First-principles data

DFT (r2SCAN) gives Zr6MnSe2 (P-62m, #189) a volume of 19.7 Å³/atom. DFT (r2SCAN) predicts that B2 NiIn has a N(E_F) of 0.43 per eV per atom. DFT (r2SCAN) predicts that NiCu3 (R-3m, #166) has a width of the hyperbolic region of 0.00 eV and a ⟨ε_2^inter⟩ (800–2500 nm) of 32. r²SCAN+rVV10 predicts that Tl3Sc2SbSe6 (C2/m, #12) has an electric field gradient (EFG) V_zz at scandium nuclei of 0.28 ×10²¹ V/m², a Sc quadrupolar asymmetry parameter η_Q of 0.30, a magnitude of the Sc quadrupole coupling constant of 1.49 MHz, a highest Sc NQR frequency of 0.317 MHz, an electric field gradient (EFG) V_zz at antimony nuclei of -3.58 ×10²¹ V/m² and a Sb quadrupolar asymmetry parameter η_Q of 0.16. DFT (r2SCAN) predicts that CuAl5Se8 (C2, #5) has an inverse volume compressibility of 45.3 GPa. DFT (r2SCAN) gives La2PdCu2 (C2/m) a lanthanum 5d occupation number per atom of 2.2, a centre of gravity of the occupied La 5d states with respect to the Fermi energy of -2.09 eV, a lanthanum 4f occupation number per atom of 0.2, a centre of gravity of the occupied La 4f states with respect to the Fermi energy of -2.06 eV, a palladium 4d occupation number per atom of 9.3 and a centre of gravity of the occupied Pd 4d states with respect to the Fermi energy of -3.46 eV. r²SCAN+U+rVV10 predicts that KMgMoCl6 (P-31c) has an average spin moment per Mo atom including induced moments of 3 μB. r²SCAN + SOC predicts that ZnS (P3m1, #156) has a r²SCAN energy gap with spin-orbit interaction of 2.71 eV. Measurements on ZnS (zincblende, F-43m) find a band gap of 3.85 eV (19 K, measured value quoted from literature).